Simulation summary

heterosite FePO4
functional: r2SCAN+U
dω/dP of the highest-frequency phonon: 4.7 cm-1/GPa
Grüneisen constant of the highest-frequency vibration: 0.23
minimum Grüneisen coefficient of vibrational modes with wavenumbers of at least 50 cm-1: -0.26
bulk modulus B: 60 GPa
experiment: FePO4 (P3121): bulk modulus = 24.2 GPa (high-pressure neutron powder diffraction)

inverse spinel Zn2SnO4 (Imma)
functional: r2SCAN meta-GGA
dω/dP of the highest-frequency phonon: 5.1 cm-1/GPa
Grüneisen constant of the highest-frequency vibration: 1.28
minimum Grüneisen coefficient of vibrational modes with wavenumbers of at least 50 cm-1: -0.5
bulk modulus B: 162 GPa
experiment: Zn2SnO4 (inverse cubic spinel, Fd-3m): bulk modulus = 150 GPa (300 K, high-pressure synchrotron powder XRD)

L12 Ti3Al
functional: r2SCAN meta-GGA
dω/dP of the highest-frequency phonon: 4.4 cm-1/GPa
Grüneisen constant of the highest-frequency vibration: 1.60
minimum Grüneisen coefficient of vibrational modes with wavenumbers of at least 50 cm-1: 1.31
bulk modulus B: 108 GPa
experiment: Ti3Al (P63/mmc): bulk modulus = 113 GPa

DyNi4Cd (F-43m)
functional: r2SCAN meta-GGA
dω/dP of the highest-frequency phonon: 5.0 cm-1/GPa
Grüneisen constant of the highest-frequency vibration: 2.44
minimum Grüneisen coefficient of vibrational modes with wavenumbers of at least 50 cm-1: 0.8
bulk modulus B: 146 GPa

chalcopyrite In0.5Al0.5As
functional: r2SCAN+rVV10
dω/dP of the highest-frequency phonon: 7.2 cm-1/GPa
Grüneisen constant of the highest-frequency vibration: 1.38
minimum Grüneisen coefficient of vibrational modes with wavenumbers of at least 50 cm-1: -1.5
bulk modulus B: 69 GPa

wurtzite AlSb
functional: r2SCAN+rVV10
dω/dP of the highest-frequency phonon: 6.7 cm-1/GPa
Grüneisen constant of the highest-frequency vibration: 1.17
minimum Grüneisen coefficient of vibrational modes with wavenumbers of at least 50 cm-1: 0.9
bulk modulus B: 57 GPa
experiment: AlSb (phase not stated): bulk modulus = 59.3 GPa (298 K, cubic, from single-crystal elastic constants)

marcasite-type FeSe2
functional: r2SCAN meta-GGA
dω/dP of the highest-frequency phonon: 4.2 cm-1/GPa
Grüneisen constant of the highest-frequency vibration: 1.63
minimum Grüneisen coefficient of vibrational modes with wavenumbers of at least 50 cm-1: 0.6
bulk modulus B: 125 GPa
experiment: bulk modulus = 121.6 GPa (marcasite type (ferroselite), single crystal, 298 K, second-order Birch-Murnaghan fit to 46 GPa, X-ray diffraction under pressure)

D019 Fe3Ga (P63/mmc)
functional: r2SCAN meta-GGA
remark: In frozen waves, with the same functional and other k-points, the mode nearest to the one at 93 cm⁻¹ lies at 79, so that frequency is doubtful
dω/dP of the highest-frequency phonon: 3.7 cm-1/GPa
Grüneisen constant of the highest-frequency vibration: 1.83
bulk modulus B: 152 GPa

Ta2Co (I4/mcm)
functional: r2SCAN meta-GGA
dω/dP of the highest-frequency phonon: 2.6 cm-1/GPa
Grüneisen constant of the highest-frequency vibration: 1.91
minimum Grüneisen coefficient of vibrational modes with wavenumbers of at least 50 cm-1: 1.0
bulk modulus B: 236 GPa

Ta3Cr3N (Fd-3m)
functional: r2SCAN meta-GGA
dω/dP of the highest-frequency phonon: 3.5 cm-1/GPa
Grüneisen constant of the highest-frequency vibration: 1.48
minimum Grüneisen coefficient of vibrational modes with wavenumbers of at least 50 cm-1: -0.64
bulk modulus B: 255 GPa

Mg2VO4 (I41/amd)
functional: r2SCAN+U
dω/dP of the highest-frequency phonon: 5.0 cm-1/GPa
Grüneisen constant of the highest-frequency vibration: 1.09
minimum Grüneisen coefficient of vibrational modes with wavenumbers of at least 50 cm-1: -0.7
bulk modulus B: 169 GPa

η-carbide-type Ti4Ni2O
functional: r2SCAN meta-GGA
dω/dP of the highest-frequency phonon: 6.9 cm-1/GPa
Grüneisen constant of the highest-frequency vibration: 2.44
bulk modulus B: 170 GPa

PbPdO2 (Imma)
functional: r2SCAN meta-GGA
dω/dP of the highest-frequency phonon: 6.0 cm-1/GPa
Grüneisen constant of the highest-frequency vibration: 0.96
minimum Grüneisen coefficient of vibrational modes with wavenumbers of at least 50 cm-1: 0.37
bulk modulus B: 89 GPa

BeCdSn2As4 (I-42m)
functional: r2SCAN+rVV10
dω/dP of the highest-frequency phonon: 13.8 cm-1/GPa
Grüneisen constant of the highest-frequency vibration: 1.81
minimum Grüneisen coefficient of vibrational modes with wavenumbers of at least 50 cm-1: -1.5
bulk modulus B: 64 GPa

Ba2Mn(OH)6 (P21/c)
functional: r2SCAN+U
dω/dP of the highest-frequency phonon: -6.9 cm-1/GPa
Grüneisen constant of the highest-frequency vibration: -0.08
minimum Grüneisen coefficient of vibrational modes with wavenumbers of at least 50 cm-1: -0.2
bulk modulus B: 44 GPa

HfRh3B (Pm-3m)
functional: r2SCAN meta-GGA
dω/dP of the highest-frequency phonon: 5.0 cm-1/GPa
Grüneisen constant of the highest-frequency vibration: 2.13
minimum Grüneisen coefficient of vibrational modes with wavenumbers of at least 50 cm-1: 1.6
bulk modulus B: 243 GPa